At the r2SCAN+rVV10 level, TaNbSe4 [C2/m] shows a CIELAB lightness of 64, a CIE a* of 9, a b* of 16 and a CIELAB chroma of 19.
According to r2SCAN meta-GGA, the scandium chromium nickel carbide Sc₂Cr₄Ni₃C₃ [C2/c, no. 15] has a Sc 3d partial density of states at the Fermi level per eV per Sc atom of 0.33, a Cr 3d partial density of states at the Fermi level per eV per Cr atom of 0.92, a Ni 3d partial density of states at the Fermi level per eV per Ni atom of 0.68 and a C 2p partial density of states at the Fermi level per eV per C atom of 0.093.
According to r2SCAN meta-GGA, VFe3Co2 [C2/m] has a Fe–Co nearest-neighbor distance of 2.45 Å and a V–Fe nearest-neighbor distance of 2.46 Å.
At the r2SCAN meta-GGA level, YMg2GeN [P4/mmm] shows a CIELAB lightness of 71, a CIE a* of -1, a b* of -4 and a CIELAB chroma of 4.
At the r2SCAN+rVV10 level, Gd3CI3 [P21/m] shows an elastic stiffness constant C46 of 1.0 GPa.
According to r2SCAN meta-GGA, the zinc gold fluoride ZnAu₂F₁₂ [C2/c, no. 15] has a Zn 3d orbital occupancy per atom of 9.9, an occupied Zn 3d band center relative to the valence band maximum of -3.34 eV, an Au 5d orbital occupancy per atom of 7.9, an occupied Au 5d band center relative to the valence band maximum of -5.09 eV, a F 2p orbital occupancy per atom of 5.5 and an occupied F 2p band center relative to the valence band maximum of -2.32 eV.
At the r2SCAN meta-GGA level, intermetallic BaY₂Zn₃ [P4/mmm, no. 123] shows an Im ε_inter at ħω = 3 eV of 9.6 and an Im ε_inter at ħω = 5 eV of 5.0.
According to r2SCAN+rVV10, C₁₄H₁₆AlNS₂ [P1̄, no. 2] has a principal component of the electric field gradient at the nitrogen site of -4.56 ×10²¹ V/m², a quadrupole asymmetry parameter for nitrogen of 0.86, a magnitude of the N quadrupole coupling constant of 2.26 MHz, a highest nuclear quadrupole resonance frequency of nitrogen of 2.18 MHz, a principal component of the electric field gradient at the aluminum site of 6.68 ×10²¹ V/m² and a quadrupole asymmetry parameter for aluminum of 0.16.
At the r2SCAN+rVV10 level, the sodium silver gallium chloride NaAgGaCl₅ [C2/c, no. 15] shows a principal component of the electric field gradient at the sodium site of -1.62 ×10²¹ V/m², a quadrupole asymmetry parameter for sodium of 0.45, a magnitude of the Na quadrupole coupling constant of 4.07 MHz, a highest nuclear quadrupole resonance frequency of sodium of 2.10 MHz, a principal component of the electric field gradient at the silver site of -12.3 ×10²¹ V/m² and a quadrupole asymmetry parameter for silver of 0.69.
According to r2SCAN meta-GGA, PbHgTi2O6 [C2/c] has a Ti 3d orbital occupancy per atom of 2.0, an occupied Ti 3d band center relative to the valence band maximum of -3.48 eV, an O 2p orbital occupancy per atom of 4.9 and an occupied O 2p band center relative to the valence band maximum of -2.82 eV.
According to r2SCAN meta-GGA, Au₅GeBi₂ [Cm, no. 8] has a real part ε_1 of the complex permittivity for 633 nm light of -8.1 and an optical dielectric constant (imaginary part, 633 nm) of 30.
At the r2SCAN meta-GGA level, PmHTe [P-6m2] shows an average QTAIM atomic volume of Pm of 18.7 Å^3, an average QTAIM atomic volume of H of 8.8 Å^3 and an average QTAIM atomic volume of Te of 35.9 Å^3.
At the r2SCAN meta-GGA level, NaPt2Se3 [P63mc] shows an average volume per atom of 23 Å³ per atom.
At the r2SCAN meta-GGA level, intermetallic Ba₆RhAu₂ [P2₁/c, no. 14] shows a ħω_p of 1.62 eV, a Fermi velocity v_F (rms) of 2.63 ×10⁵ m/s, a ρ_0 × λ of 52.7 ×10⁻¹⁶ Ω m², a lowest free-carrier plasma energy of 1.38 eV, a maximum plasma energy ħω_p of 1.78 eV and a resistivity scaling figure of merit ρλ for the best axis of 45.3 ×10⁻¹⁶ Ω m².
At the r2SCAN+U level, double perovskite Sr₂NiWO₆ [I4/m, no. 87] shows a computed band-gap energy of 3.5 eV. Experiment gives it a band gap of 3.17 eV (powder, diffuse reflectance).
According to HSE06 hybrid DFT, C6H22Cl4N2Sn [P-1] has a computed band-gap energy of 5.7 eV.